How well do first-principles methods describe monoclinic Rb2Cr2O7 (P21/c)?

Volume
- calculated, DFT (r2SCAN): 18.16 Å³/atom
- experiment: 18.22 Å³/atom (diffraction)

Density
- calculated, DFT (r2SCAN): 3.22 g/cm³
- experiment: 3.2 g/cm³ (monoclinic)